First-principles data

At the GGA-PBE level, tetragonal FeCo2 in I4/mmm, no. 139 shows a DOS near EF (about ±0.2 eV) of 0.792 states/eV per atom, a mean Fermi velocity ⟨vF⟩ of 3.726 10⁵ m/s, a spin polarisation of the electronic states near the Fermi level of -47.51 % and a largest atomic spin magnetic moment of 2.488 μB.
At the GGA-PBE level, orthorhombic Li2AgAu5 in C222, no. 21 shows a DOS near EF (about ±0.4 eV) of 0.261 states/eV per atom and a ΔH_mix relative to LiAg3 (I4/mmm) and LiAu3 (I4/mmm) of -16.82 meV atom⁻¹.
At the HSE06@PBE level, a (001)-oriented tetragonal ZnP2 surface in P4_12_12, no. 92 (4.6 Å thick film) shows a calculated lowest direct band-gap energy E_dir of 2.626 eV. In experiments on bulk ZnP2 (P43212), the smallest direct gap is 2.46 eV (at an unstated temperature).
According to r²SCAN, Al substituting for Zn in VZn3 in Pm-3m (1 in 24) has a lattice parameter a of 3.782 angstrom, an avg. dopant–NN distance (12 neighbors) of 2.680 angstrom and a lattice volume change on a per-atom basis of 0.141 %.
At the PET-OMat-S (machine-learned potential) level, cubic Y4PN3 in Pm-3m, no. 221 (remark: doubtful: the cell and its end members may not have kept one structure) shows a ΔH_mix relative to YN (Fm-3m) and YP (Fm-3m) of 281.7 meV atom⁻¹.
At the GGA-PBEsol level, a neutral sulfur antisite on the selenium site (S_Se) in a sheet of ordered InSe0.5S0.5 (simulation box of 36 atoms) shows a height difference Δz between the highest and lowest atoms of 5.278 angstrom, an avg. 1NN radial relaxation around the defect (+ outward, − inward) of -0.021 angstrom and a largest displacement magnitude among host-lattice atoms of 0.030 angstrom.
At the GGA-PBEsol level, trigonal Pt2HgTe3 in P-3m1, no. 164 shows a volume of 24.2 A^3/atom.
According to GGA-PBEsol, the (110) surface of SrHg in Pm-3m (8.5 Å film) has a DOS near EF (about ±0.2 eV) of 0.894 states/eV per atom.